Computed values

PBEsol gives O substituting for N (site 2 of 8) in Ge2SiN4 in Pm (12.5% O) a cell parameter a of 8.027 angstrom, a lattice parameter b of 3.026 angstrom, a c-axis length of 8.252 angstrom, a ⟨d<sub>NN</sub>⟩ (dopant site, 3-fold coordination) of 1.997 angstrom and a relative change in volume per atom of 3.391 %.
PBEsol predicts that V<sub>Zn</sub><sup>×</sup> (site 2 of 6) in trigonal S<sub>5</sub>SeZn<sub>6</sub> in P3m1, no. 156 (supercell size: 36 atoms, reference: pure elements) has a formation enthalpy of 3.13 eV.
PBE0@PBE gives a (001)-oriented surface of θ-aluminium oxide (21.9 Å slab) an ionisation energy of 8.34 eV.
r2SCAN gives Hg<sub>Ga</sub> (site 2 of 4) in monoclinic Al<sub>2</sub>As<sub>5</sub>Ga<sub>4</sub>N in Pm, no. 6 (1 in every 8 substituted) a cell parameter a of 6.689 angstrom, a lattice parameter b of 3.858 angstrom, a c-axis length of 9.586 angstrom, a ⟨d<sub>NN</sub>⟩ (dopant site, 4-fold coordination) of 2.553 angstrom and a relative change in volume per atom of 1.515 %.
PBEsol predicts that a (100)-oriented surface of tetragonal IrRe<sub>3</sub> in I4/mmm, no. 139 (3.9 Å slab) has a surface energy σ of 3.82 J/m^2.
rVV10 gives V<sub>Mn</sub><sup>×</sup> (site 2 of 2) in triclinic MnSb<sub>2</sub>Se<sub>4</sub> in P-1, no. 2 (28-atom simulation cell) (remark: not the ground state) a density of states N(E) averaged over approximately E<sub>F</sub> ± 0.4 eV of 0.240 states/eV per atom, a total spin magnetic moment of the cell of 13 μ_B and a highest spin moment of any atom of 3.988 μ_B.
PBE gives a (110)-oriented surface of C11b HfPd<sub>2</sub> (4.8 Å slab) a surface energy σ of 1.46 J/m^2.
r2SCAN gives cubic potassium tantalum oxide a volume of 12.8 A^3/atom. In experiments on it, the volume is 12.69 Å³/atom (298 K, diffraction).
PBEsol predicts that As<sub>Se</sub> in rhombohedral O<sub>3</sub>SeSn<sub>2</sub> in R-3m, no. 166 (1 in every 4 substituted) has a ΔE<sub>sub</sub> of 2.16 eV.
SevenNet-0 (machine-learned potential) predicts that tetragonal Bi<sub>2</sub>SiZn in I-42d, no. 122 has a heat of formation of 0.31 eV atom⁻¹.
LDA gives a (110)-oriented surface of chalcopyrite AGS (8.0 Å slab) an ionisation energy of 6.17 eV.
optB88-vdW predicts that a free-standing 2D crystal of monoclinic CoFeO<sub>4</sub> in P2/m, no. 10 (layer count 1) has a calculated VBM–CBM gap of 0.00 eV.
PBE+D3(BJ) gives γ-germanium(IV) nitride (remark: doubtful: it includes the strain energy of another functional's geometry) a heat of formation of -0.13 eV atom⁻¹. When Ge3N4 (phase not stated) is measured, the formation enthalpy is -15.1 kcal/mol, or -0.0935 eV/atom (298 K).
r2SCAN predicts that S<sub>As</sub> (site 2 of 4) in orthorhombic Al<sub>5</sub>As<sub>6</sub>Ga in Pmm2, no. 25 (1 in every 12 substituted) (remark: doubtful: it includes the strain energy of another functional's geometry) has a ΔE<sub>sub</sub> of 0.50 eV.
AM05 gives a (010)-oriented slab of titanium monosilicide (TiSi) (~7 Å thick, outermost Si replaced by Al) a vacuum work function of 3.93 eV.
PET-OMat-S (machine-learned potential) predicts that a (11-20)-oriented surface of CuPt-ordered GaP<sub>0.5</sub>As<sub>0.5</sub> in R3m, no. 160 (7.8 Å slab) has a surface energy σ of 0.61 J/m^2.
PBEsol predicts that a (100)-oriented slab of TaW (~10 Å thick, outermost Ta replaced by Nb) has a calculated VBM–CBM gap of 0.00 eV.
PBEsol gives P<sub>Se</sub> in rhombohedral PtS<sub>7</sub>SeSn<sub>3</sub> in R3m, no. 160 (1 in every 4 substituted) a total spin magnetic moment of the cell of 1 μ_B and a highest spin moment of any atom of 0.304 μ_B.
PBE+D3(BJ) predicts that V<sub>S</sub><sup>×</sup> (site 3 of 3) in trigonal MoS<sub>3</sub>TaTe in P3m1, no. 156 (24-atom simulation cell) has a density of states N(E) averaged over approximately E<sub>F</sub> ± 0.4 eV of 0.588 states/eV per atom.
PBEsol gives monoclinic InN<sub>6</sub>Sc<sub>5</sub> in P2/m, no. 10 a cell parameter a of 5.509 angstrom, a lattice parameter b of 3.187 angstrom and a c-axis length of 7.780 angstrom.
PBE+D3(BJ) gives a (11-20)-oriented surface of rhombohedral AgBr<sub>2</sub>Cu in R3m, no. 160 (4.1 Å slab) a calculated VBM–CBM gap of 1.34 eV.
r2SCAN predicts that tetragonal Fe<sub>2</sub>Ni in I4/mmm, no. 139 has a density of states N(E) averaged over approximately E<sub>F</sub> ± 0.4 eV of 0.667 states/eV per atom, an electron spin polarization in an energy window around E<sub>F</sub> of -59.66 % and a highest spin moment of any atom of 2.911 μ_B.
HSE06@PBE gives a (10-10)-oriented surface of wurtzite gallium(III) nitride (11.0 Å slab) a calculated VBM–CBM gap of 2.84 eV. As measured, bulk GaN (wurtzite, P63mc) has a band gap of 3.4 eV (optical).
PBE gives tetragonal Cs<sub>4</sub>I<sub>12</sub>Pb<sub>3</sub>Sn in I4/m, no. 87 a volumetric mass density of 4.610 g/cc, a mean nearest-neighbor separation of 3.363 angstrom, a cell parameter a of 12.46 angstrom, a c-axis length of 12.96 angstrom, an average nearest-neighbor distance around Sn (CN = 6) of 3.193 angstrom and an average nearest-neighbor distance around Pb (CN = 6) of 3.237 angstrom.